Computed values

[MACE-MPA-0 (machine-learned potential)] wurtzite AlSb (space group P63mc), +2.4% biaxial strain in the (0001) plane: energy relative to the unstrained cell = 10.64 meV/atom, mean in-plane stress, positive in tension = 2.283 GPa
[r2SCAN] Li5CrFe4O10 (space group #166): net magnetic moment = 0.1 μB per atom
[PET-OMat-S (machine-learned potential)] ZnCd2Hg3S3Te3 (space group #8), biaxial ε_∥ = +1%, (001) plane: energy relative to the unstrained cell = 1.424 meV/atom, mean in-plane stress, positive in tension = 0.745 GPa
[PBE+U] TlPbCrF6 (space group P-31c): net magnetic moment = 0.3 μB per atom
[r2SCAN] cubic calcium titanium trioxide: bulk modulus = 195 GPa [expt.: CaTiO3 (perovskite, Pnma): bulk modulus 177 GPa (adiabatic)]
[revPBE] tungsten(IV) oxide (space group #136), keeping the SnO2 lattice: density of states within about 0.2 eV of the Fermi level = 0.967 states/eV per atom
[PBE] PtRu3GeSi3 (space group #6): volume = 14 Å³ per atom
[PBE] wurtzite indium monoantimonide: volume = 37 Å³ per atom [expt.: InSb (F-43m): volume 33.85 Å³/atom (diffraction)]
[PBEsol] Cu6Ir3Pt (space group #187), biaxial ε_∥ = +1.2%, (0001) plane (remark: doubtful): energy relative to the unstrained cell = 5.183 meV/atom
[WC] octalithium plumbate (space group #148), under uniaxial strain of +0.8% in the [0001] direction (remark: doubtful): hole mass (harmonic mean over directions) = 1.557 m_e
[r2SCAN] YSc2Ga2N5 (space group #44), under uniaxial strain of +0.8% in the [001] direction: longest distance from Y to its first shell of neighbours = 2.419 Å, mean transverse strain = -0.178 %
[rigid-ion Morse (force field)] MgZnSiO4 (space group #12), under uniaxial strain of -1% in the [010] direction: energy relative to the unstrained cell = 0.248 meV/atom, uniaxial stress, positive in tension = -0.758 GPa
[r²SCAN+rVV10] B2 AuZn (space group Pm-3m): density of states within about 0.2 eV of the Fermi level = 0.227 states/eV per atom, mean Fermi velocity = 15.26 10⁵ m/s
[PBEsol] HfGeSi2O8 (space group #47), at 5 GPa: volume = 9 Å³ per atom
[PBE+D3(BJ)] zirconium nitride bromide (space group #59) (remark: without LO-TO splitting): highest zone-center phonon frequency = 644 cm⁻¹
[PET-OMAD-S (machine-learned potential)] calcium dichloride (space group #225): volume = 24 Å³ per atom [expt.: CaCl2 (Pnnm): volume 28.09 Å³/atom (diffraction)]